DFT results

L21 InCo₂Fe, under an applied pressure of 9 GPa by PBEsol -> net magnetization 1.26 μB per atom
SnPb₄Se₅ (I4/mmm, #139), -0.8% isotropic strain within the (001) plane by PBEsol -> lattice strain perpendicular to the (001) planes 0.128 %
LuYLa₂O₆ (P3m1, #156), 10% unlike-species pairs, P3m1 ordering by PBE -> V/N 14.9 Å^3/atom
tetragonal perovskite TiBaO₃ by HSE06 -> computed E_gap 3.33 eV [lab value: band gap = 3.3 eV (perovskite, approximate)]
Sn₃N₄ (I4̄3d, #220) by MACE-MPA-0 (machine-learned potential) (remark: without LO-TO splitting) -> top zone-centre optical mode 655 cm^-1
VPtTe4 (P2/m) by LDA (VWN) -> net magnetization 0.26 μB per atom
beta-quartz GeO₂ (P6₂22, #180) by PBE -> enthalpy of formation -1.33 eV atom⁻¹ [lab value: GeO2 (phase not stated): formation enthalpy = -580 kJ/mol, or -2 eV/atom (298 K)]
Os2InZn4Ga (R-3m) by PBE -> enthalpy of formation 0.37 eV atom⁻¹
Sr2TlAsI2 (P-6m2), +1.5% biaxial strain in the (0001) plane by PBE -> computed minimum direct energy gap 0.690 eV
Sn₃SrBa₂O₉ (P4/mmm, #123), ε_biax = +3% in the (001) plane, all other strains zero by rigid-ion Morse (force field) -> strain energy Es 25.58 meV/atom, avg. in-plane stress (+ = tension) 9.101 GPa
BiInAg₇Au (Pm, #6) by PBEsol -> average distance from the Bi site to its 12 nearest neighbors 3.376 Å
cubic GeTe (Fm3̄m, #225) by LDA -> V/N 25.1 Å^3/atom [lab value: volume = 26.81 Å³/atom (diffraction)]